Simulation summary

At the PBEsol, with HSE06's band energies level, LaHSe (P63/mmc) shows a hole transport lifetime τ_tr of 20 fs, a mobility of holes along the most favourable axis, computed using full matrix elements of 86 cm²/Vs, a valence-band DOS mass m*_DOS based on HSE06 band energies of 1.41 m_0, a μ_p ∥ c (uniaxial crystal) of 4 cm²/Vs, an abs(S) at n_h = 10¹⁸ cm⁻³ (same model) of 480 μV K⁻¹ and a μ(m*_DOS/m_0)^(3/2) for holes of 98 cm²/Vs.
At the r2SCAN, for the best-conducting or the mean polarisation level, AlHg2Mg2 (I4mm) shows an energy of the lowest-lying plasmon mode for the most conducting or the mean polarization of 10.64 eV.
According to r2SCAN+rVV10, Sn2SeS (P4/mmm) has a cell volume per atom of 26 Å3/atom.
According to r²SCAN, PdAsH (P42/mmc) has a formation energy per atom of -0.1 eV per atom.
According to r2SCAN+rVV10, ThLaN2Br (P3m1) (temperature: 300) has a four-phonon contribution to the total scattering rate of heat-carrying phonons at 300 K (BTE, r2SCAN) of 10 % and a mean free path above which phonons carry half of the heat at 300 K (Boltzmann transport, r²SCAN) of 45.6 nm.
At the isotropic Eliashberg theory in PBEsol level, Ti4PbC2Bi (P-6m2) shows a superconducting transition temperature from isotropic Eliashberg theory of 0.0 K.
According to r2SCAN, of the electrons alone, CuAgCs2I4 (P-4m2) has a refractive index anisotropy (Δn) of 0.055 and an optical refractive index of 2.008.
According to linear response in PBEsol, Pb3TlSe3S (Pm-3m) has an electron-phonon coupling constant λ of 0.98.
At the r2SCAN+rVV10 level, PdRb2I6 (I4/mmm) shows a computed bandgap energy of 0.3 eV.
At the r²SCAN level, In2CdSe4 (P-42m) shows an ε_∞ (r2SCAN) of 6.75.
According to DD-RSH-CAM with spin-orbit coupling, GaP has a computed DD-RSH-CAM minimum direct gap minus fundamental gap of 0.58 eV.
According to a learned potential, which relaxed it where DFT didn't, La2SiOI (C2/m) has a MLFF-relaxed volume of 26.66 Å3/atom, a formation energy from geometry optimization with a machine learning interatomic potential alone of -2.062 eV per atom and a ML-predicted energy above hull at the ML-relaxed geometry of 118 meV/atom.
According to r2SCAN+rVV10, Sn2NaAs2 (P63/mmc) has a mass per unit volume of 5.29 g cm⁻³, an atomization energy per atom of 3.15 eV per atom and a Fermi-level density of states of 0.279 per eV per atom.
At the r²SCAN level, ZnCdMgP2 (P3m1) shows a net magnetization of 0.0 μB/atom.
At the r2SCAN+rVV10 level, TaPb (P4/mmm) shows a formation energy per atom of 0.1 eV per atom.
According to r²SCAN, LiGe2As3 (Cmc21) has a computed E_g^dir of 1.29 eV.
According to r2SCAN with spin-orbit coupling, Ag2SrGeS4 (I222) has a VBM spin splitting (r2SCAN) of 1 meV, a r2SCAN Rashba coefficient α_R at the valence band maximum of 0.06 eV Å, a uniaxial share of the spin texture around the valence band maximum, calculated with r2SCAN of 70 %, an overall single-axis fraction of the VBM spin texture (r2SCAN) of 70 % and a CB-edge spin splitting Δ_c from r2SCAN of 0.000 meV.
According to r2SCAN+rVV10, POF3 (P-3m1) has a mass per unit volume of 2.48 g cm⁻³, an energy above the lowest-energy combination of other phases of -19 meV/atom and an atomization energy per atom of 4.48 eV per atom. In experiments on POF3 (phase not stated), the density is 1.7 g/cm³ (at the melting point).
According to r²SCAN, Al2Zn (Pnma) has a formation energy per atom of 0.0 eV per atom.
According to r2SCAN+D4, IrTe6Cl3 (R-3c) has a conduction-band effective mass of 0.70 m_0.
According to r²SCAN, tetragonal double perovskite GaSr2SbO6 has an electron DOS mass of 0.30 m_0, an electron effective mass in the lightest direction of 0.28 m_0, a maximum directional electron effective mass of 0.32 m_0, an energy of the next band above the CBM at the same k-point, relative to the CBM of 3.95 eV, a hole DOS mass of 6.81 m_0 and a m_h* along the lightest direction of 1.05 m_0.
According to HSE, CuAgS (Cmcm) has a computed E_g^dir of 1.03 eV. In the lab, CuAgS (room-temperature orthorhombic (beta), Cmc21) shows a band gap of 0.9 eV (optical diffuse reflectance).
At the r²SCAN level, AgTl3O2 (Ibam) shows a mass per unit volume of 9.12 g cm⁻³, an energy above the lowest-energy combination of other phases of 253 meV/atom, an atomization energy per atom of 2.80 eV per atom and a Fermi-level density of states of 0.02 per eV per atom.
At the r2SCAN+rVV10 level, CsLiCdSe2 (I-4m2) shows a net magnetization of 0.0 μB/atom.